First-principles data

We ran LDA+SOC on ordered InTe<sub>0.5</sub>S<sub>0.5</sub> in P4/mmm, no. 123 and found that its density of states within about 0.2 eV of the Fermi energy is 0.456 states/eV per atom.
We ran rSCAN on B20 PtAl (P = 12 GPa) and found that its volume per atom is 13.8 Å3/atom.
We ran LDA on Zn<sub>3</sub>S<sub>2</sub>Se in P3m1, no. 156 (biaxial ε<sub>∥</sub> = +1.2%, (11-20) plane) and found that its calculated direct band gap is 1.036 eV.
We ran LDA on Heusler AuCuZn<sub>2</sub> in Fm-3m, no. 225 (+2% [111] uniaxial strain) and found that its density of states within about 0.2 eV of the Fermi energy is 0.248 states/eV per atom and its mean Fermi velocity ⟨v<sub>F</sub>⟩ is 13.46 10⁵ m/s.
We ran PET-OMat-S (machine-learned potential) on PdCu<sub>4</sub>Al<sub>4</sub>Sn in Cm, no. 8 and found that its volume per atom is 15.3 Å3/atom.
When ordered In<sub>0.5</sub>Sc<sub>0.25</sub>Al<sub>0.25</sub>N in Pm, no. 6 (biaxial ε<sub>∥</sub> = +3%, (100) plane) is calculated with PBEsol, the directional harmonic mean hole mass ⟨1/m<sub>h</sub>*⟩⁻¹ is 0.378 m_0, the E<sub>strained</sub> − E<sub>unstrained</sub> is 21.86 meV per atom and the average of the two in-plane principal stresses (tension taken as positive) is 8.299 GPa.
We ran PBEsol on Ta<sub>2</sub>CoCu in Amm2, no. 38 and found that its D<sub>calc</sub> is 14.03 g/cm³, its average nearest-neighbor distance is 2.523 angstrom, its lattice parameter along the a axis is 3.942 angstrom, its unit-cell parameter b is 3.012 angstrom, its c lattice constant is 9.658 angstrom and its average distance from the Ta site to its 7 nearest neighbors is 2.612 angstrom.
When L12 NbRu<sub>3</sub> (biaxial ε<sub>∥</sub> = -0.8%, (001) plane) is calculated with PBEsol (remark: without LO-TO splitting), the highest-frequency Γ mode without LO–TO splitting is 216 cm^-1.
When ordered InTe<sub>0.25</sub>Se<sub>0.5</sub>S<sub>0.25</sub> in P3m1, no. 156 (ordered P3m1 structure with 0% unlike-atom pairs) is calculated with PBE+D4, the relative energy taking the P3m1 atomic ordering with 25% unlike-species pairs as zero is 0.653 meV per atom.
When YLu<sub>3</sub>Ni<sub>4</sub>Sb<sub>4</sub> in P-43m, no. 215 (P = 12 GPa) is calculated with r2SCAN, the electron effective mass m* is 0.68 m_0.
We ran rigid-ion Morse (force field) on ordered Mg<sub>0.5</sub>Zn<sub>0.5</sub>O in R-3m, no. 166 (biaxial ε<sub>∥</sub> = -1.2%, (0001) plane) and found that its volume per atom is 9.1 Å3/atom.
We ran PBEsol on ordered Sc<sub>0.5</sub>In<sub>0.25</sub>Al<sub>0.25</sub>N in R3m, no. 160 (biaxial ε<sub>∥</sub> = +1.5%, (0001) plane) and found that its electron effective mass m* is 0.45 m_0.
When Pb<sub>2</sub>CGe in P3m1, no. 156 is calculated with PBEsol, the lowest optical-branch frequency at the BZ center (negative for an imaginary mode) is 17.61 cm^-1.
We ran PET-OMat-S (machine-learned potential) on ordered TiNbSi<sub>1.25</sub>Ge<sub>0.75</sub> in Pm, no. 6 and found that its K<sub>0</sub> is 132 GPa.
When ordered Si<sub>0.5</sub>Sn<sub>0.5</sub> in F-43m, no. 216 is calculated with PBEsol, the D<sub>calc</sub> is 4.520 g/cm³, the average nearest-neighbor distance is 2.597 angstrom, the lattice parameter along the a axis is 5.997 angstrom and the minimum distance from Sn to any other atom is 2.597 angstrom.
When ZrSi<sub>3</sub>C<sub>2</sub>Ge<sub>2</sub> in P3m1, no. 156 (P = 10 GPa) is calculated with PBE, the density of states within about 0.2 eV of the Fermi energy is 0.308 states/eV per atom.
When LaYN2 in C2/m (+0.75% shear strain between [010] and [001]) is calculated with PET-MAD-S 1.6+D3(BJ) (machine-learned potential), the E<sub>strained</sub> − E<sub>unstrained</sub> is 0.292 meV per atom and the shear stress σ<sub>s</sub> is 0.723 GPa.
We ran PBE on ScRuZn<sub>2</sub> in Fm-3m, no. 225 (remark: without LO-TO splitting) and found that its highest-frequency Γ mode without LO–TO splitting is 249 cm^-1.
We ran LDA on CuTiPSb in P3m1, no. 156 (P = 2 GPa) and found that its density of states within about 0.2 eV of the Fermi energy is 0.400 states/eV per atom and its mean Fermi velocity ⟨v<sub>F</sub>⟩ is 5.542 10⁵ m/s.
When B32 LiIn is calculated with PBEsol, the heat of formation is -0.30 eV per atom.
When RuCo2NiSi8 in Cmmm (-2% biaxial strain in the (001) plane) is calculated with GFN1-xTB (tight binding) (remark: doubtful: it relaxed to a cell whose proportions differ from the given one's by over 8%), the volume per atom is 14.5 Å3/atom.
We ran HSE06 on ordered GaP<sub>0.25</sub>Sb<sub>0.5</sub>As<sub>0.25</sub> in Pm, no. 6 (in the In<sub>4</sub>PSb<sub>2</sub>As lattice) (remark: doubtful: the step to a band edge, which was taken from another method's bands, may not hold here) and found that its calculated energy band gap is 0.00 eV.
We ran rev-vdW-DF2 on ordered Sn<sub>0.4</sub>Ge<sub>0.6</sub>Se in C2/m, no. 12 (biaxial ε<sub>∥</sub> = -2%, (001) plane) and found that its calculated energy band gap is 0.00 eV. In experiments on Sn0.4Ge0.6Se (Pnma), the band gap is 1.05 eV (nanostructure, diffuse reflectance).
We ran PBEsol on MnB<sub>4</sub> (manganese tetraboride) in Immm, no. 71 (opposite spins on successive (110) layers) and found that its net spin moment is 0.00 μ_B/atom.